DFT results

DFT (PBEsol) run on GeMoSiV (Pmm2) finished: density of states within about 0.2 eV of the Fermi energy = 0.667 states/eV per atom, Voigt–Reuss–Hill shear modulus = 55.74 GPa, VRH Young's modulus = 152.0 GPa, Hill-averaged Poisson ratio = 0.364, longitudinal wave speed cL in a polycrystal = 6.010 km/s, isotropic aggregate VS = 2.782 km/s
r²SCAN+D4 run on CdBiO2I (I4mm) finished: calculated bandgap = 2.12 eV; vs lab value: CdBiO2I (alloy, I4/mmm): band gap 2.52 eV (nanostructure, optical absorption edge)
GFN1-xTB (tight binding) run on Si (Ia-3), -1.5% uniaxial strain along [001] (remark: without LO-TO splitting) finished: highest phonon wavenumber at q = 0 (without LO–TO splitting) = 398 1/cm; vs lab value: unstrained Si (Fd-3m): highest zone-centre phonon 520 cm⁻¹ (Raman scattering)
DFT (LDA) run on CoRbSe2 (I-4m2) finished: density of states within about 0.2 eV of the Fermi energy = 0.882 states/eV per atom
MACE-MPA-0+D3(BJ) (machine-learned potential) run on AgO4ScSr2 (P4/mmm) finished: compression modulus = 92 GPa
DFT (PBEsol) run on AlInN4Sc2 (Cmmm) (remark: without LO-TO splitting) finished: highest phonon wavenumber at q = 0 (without LO–TO splitting) = 655 1/cm
PBEsol+SOC run on Hg3MgSTe3 (Amm2) (remark: doubtful: so small a gap may close between the k-points) finished: calculated bandgap = 0.03 eV
r²SCAN0 run on Au3Bi2H3La3Sb (R3) finished: calculated Eg^dir = 1.656 eV
rVV10 run on Pt2S2Te4Zr (P3m1), at 1 GPa finished: density of states within about 0.2 eV of the Fermi energy = 0.467 states/eV per atom
DFT (r2SCAN) run on Fe4V (I4/mmm) (remark: doubtful; without LO-TO splitting) finished: highest phonon wavenumber at q = 0 (without LO–TO splitting) = 310 1/cm
DFT (r2SCAN) run on In2N4ScY (P4mm) finished: average electron effective mass = 0.34 mₑ
HSEsol run on Br5Li3Tl2 (C2/m) finished: average electron effective mass = 0.56 mₑ